First-principles data

Calculations on Ba2PbS3 (P-3m1) with HSE yield an electron effective mass of 0.37 electron masses.
Calculations on C6H10ClNO2 (P-1) with HSE06+D3 yield a volume of 9.3 Å³ per atom.
Calculations on Ti2Ir5Mn (Amm2) with r²SCAN yield a formation energy of -0.71 eV per atom.
Calculations on Ag5F2O4P (Amm2) (uniaxial strain ε = -1.5% along [100]) with SOGGA yield a volume of 13.3 Å³ per atom.
With PET-OMat-S (machine-learned potential), we obtain for Co2La2LiMgSi4 (C222) a bulk modulus of 90 GPa.
Calculations on ordered Zn0.4Cd0.6Se0.1S0.1Te0.8 (P1) (+0.5% isotropic strain within the (001) plane) with Stillinger-Weber (force field) yield a volume of 30.2 Å³ per atom.
Calculations on Pb2Sn6Se7S (Cm) (-1% biaxial strain in the (010) plane) with rev-vdW-DF2 yield a theoretical band gap of 0.49 eV.
With GGA-PBEsol, we obtain for B-Ta2O5 (C2/c) (+0.75% uniaxial strain along [100]) an energy relative to the unstrained cell of 0.437 meV/atom and a uniaxial stress, positive in tension of 1.884 GPa.
Calculations on BeCd2Pb2Se5 (Cm) with HSE yield a theoretical smallest direct gap of 2.101 eV.
With HSE06+D3(BJ), we obtain for perovskite cesium calcium hydride a theoretical smallest direct gap of 4.317 eV.
With r2SCAN+D3(BJ), we obtain for Cu2In2O2SSe (P4mm) a density of 6.834 g/cm³, a mean distance to the nearest neighbour of 2.265 Å, a lattice constant a of 3.812 Å, a lattice constant c of 8.356 Å and a mean distance from the In site to its 4 nearest neighbours of 2.167 Å.
With MACE-MPA-0 (machine-learned potential), we obtain for Al2Co3Mo3 (R32) a volume of 13.3 Å³ per atom.
Calculations on C2V5Zn (Immm) with HSE yield a density of states within about 0.2 eV of the Fermi level of 0.348 states/eV per atom.
Calculations on CsGeI6Sb (P-31c) with HSE yield a volume of 50.9 Å³ per atom.
Calculations on Cu7Tl (Fm-3m) with r2SCAN+SOC yield a density of states within about 0.2 eV of the Fermi level of 0.236 states/eV per atom.
With SCAN+rVV10, we obtain for Ba3MoO6 (C2/m) a hole mass (harmonic mean over directions) of 1.849 m_e.
With r²SCAN, we obtain for CuSnZr6 (Pm-3) (uniaxial strain ε = -1% along [111]) a lattice constant a of 5.530 Å, a density of 7.164 g/cm³, a mean distance to the nearest neighbour of 2.793 Å, a shortest distance from Sn to its first shell of neighbours of 3.099 Å, a longest distance from Sn to its first shell of neighbours of 3.115 Å and a mean transverse strain of 0.308 %.
Calculations on Bi2NiRuTi2 (I-42d) (+1.6% isotropic strain within the (001) plane) with r²SCAN yield a hole mass (harmonic mean over directions) of 0.637 m_e, an energy relative to the unstrained cell of 6.628 meV/atom and a mean in-plane stress, positive in tension of 3.374 GPa.
Calculations on AuCu5Sn2 (Amm2) (-2.25% isotropic strain within the (001) plane) with LDA+SOC yield a density of states within about 0.2 eV of the Fermi level of 0.260 states/eV per atom.
With LDA, we obtain for Ta2AgO6 (P-1) (on the lattice of V2AgO6) (remark: doubtful: a missing or small moment may come from starting with too little spin, or none) a density of states within about 0.2 eV of the Fermi level of 0.462 states/eV per atom.
Experiment gives unstrained MnCo2Ge (Fm-3m) a saturation moment per atom of 1.245 μB (5 K, SQUID magnetometry). Calculations on MnCo2Ge (Fm-3m) (-1% biaxial strain in the (111) plane) with HSE yield a magnetic moment of 1.33 μB per atom.
Calculations on Ag6Au2Mn (P-1) (uniaxial strain ε = +2% along [100]) with GGA-PBEsol yield a volume of 16.5 Å³ per atom.
With MN15-L, we obtain for Cs2NaVI6 (P-3m1) a density of states within about 0.2 eV of the Fermi level of 0.662 states/eV per atom, a spin polarisation near the Fermi level of 99.98 % and a largest spin moment on one atom of 2.273 μB.
With v2-sregTM, we obtain for Hf2OZr (Cc) a theoretical band gap of 0.00 eV.